Formula; Space group; Method; Modulus of rigidity [GPa]; Young's modulus (Y) [GPa]; experiment
hexagonal Ca2Ni7Rh3; No. 191; r2SCAN; 70; 181; -
BaSr4O5; R-3m; r²SCAN+rVV10; 53; 135; -
tetragonal Sc2Tc; No. 139; r2SCAN; 13; 38; -
orthorhombic SrPdIn2; No. 63; r2SCAN; 26; 67; -
cubic PdBi2; No. 205; r²SCAN+rVV10; 19; 54; -
Ca6Ir; R-3; r2SCAN; 9; 24; -
LuCu3O6; C2/m; r²SCAN+U+rVV10; 55; 146; -
MgCd3TeS3; P3m1; r²SCAN+rVV10; 15; 42; -
trigonal KBiTeO6; No. 149; r2SCAN; 24; 63; -
Ti6WN8; Fm-3m; r2SCAN; 177; 434; -
triclinic LiY7Ni7CrF40; No. 1; r²SCAN+U; 33; 82; -
monoclinic Al2GeSiS6; No. 9; r²SCAN+rVV10; 14; 36; -
rhombohedral Ir4Ge3Sb6Se3; No. 148; r²SCAN+rVV10; 61; 154; -
Ca3V17O20; R-3m; r²SCAN+U; 108; 267; -
Ca3AuN; Pm-3m; PBEsol; 34; 86; -
triclinic Ba3PdV4(PO4)8; No. 1; r²SCAN+U; 38; 94; -
body-centered cubic Ta; -; r2SCAN; 66; 180; shear modulus = 69 GPa (annealed), Young's modulus = 186 GPa (wire)
theta-CuAl2; I4/mcm; r2SCAN; 44; 116; shear modulus = 41.4 GPa (4.2 K, ultrasonic pulse-echo), Young's modulus = 110 GPa
hexagonal NaTaS2; No. 194; r2SCAN; 32; 83; -
monoclinic Li17In21O40; No. 8; r2SCAN; 59; 150; -
cubic Sr4Al6O13; No. 217; r²SCAN+rVV10; 28; 76; -
MoAlGe; Fdd2; r2SCAN; 107; 267; -
tetragonal Y5Rh2Pd13; No. 123; r2SCAN; 56; 149; -
tetragonal PrOsSi; No. 129; r2SCAN; 51; 127; -
triclinic U2ZrO4Cl8; No. 2; r2SCAN; 11; 27; -
BaYO2; P63/mmc; r²SCAN+rVV10; 58; 144; -
orthorhombic ordered In0.4Al0.6P; No. 36; r2SCAN; 43; 110; -
orthorhombic LaCuTe2; No. 62; r²SCAN+rVV10; 26; 68; -
rhombohedral LuHfN2; No. 166; PBEsol; 179; 428; -
orthorhombic PbSn3O8; No. 65; r²SCAN+rVV10; 84; 221; -
orthorhombic Cu(NO3)2; No. 31; r²SCAN+U+rVV10; 13; 32; -
trigonal K2Ni2Ti2O7; No. 162; r²SCAN+U; 53; 136; -